Calculated properties

## TiHfMn2O6 (space group #146)
PBE+U results
net moment: 0.00 μB/atom

## NiPt7 (space group #10)
MEAM (force field) results
lowest optical phonon at the zone centre (negative if imaginary): 59.46 cm⁻¹

## AlGa6InN8 (space group #111), -1.2% (001) biaxial strain
MACE-MPA-0+D3(BJ) (machine-learned potential) results
volume: 11.6 Å³/atom

## In2HgS4 (space group #82)
r2SCAN meta-GGA results
volume: 26.2 Å³/atom
lab value: In2HgS4 (Fd-3m): volume 22.57 Å³/atom (diffraction)

## TiZr2HfO8 (space group #6), -1% uniaxial strain parallel to [001]
GGA-PBEsol results
calculated smallest direct gap: 3.583 eV

## CsNaNiF4 (space group I4mm)
GGA-PBEsol results
volume: 16.9 Å³/atom

## K2ClBr (space group #166)
MACE-MPA-0+D3(BJ) (machine-learned potential) results
remark: without LO-TO splitting
top optical phonon: 150 cm-1

## Zr3HfSi4 (space group #6)
GGA-PBEsol results
shortest distance from Zr to its first shell of neighbours: 2.705 Å
longest distance from Zr to its first shell of neighbours: 2.900 Å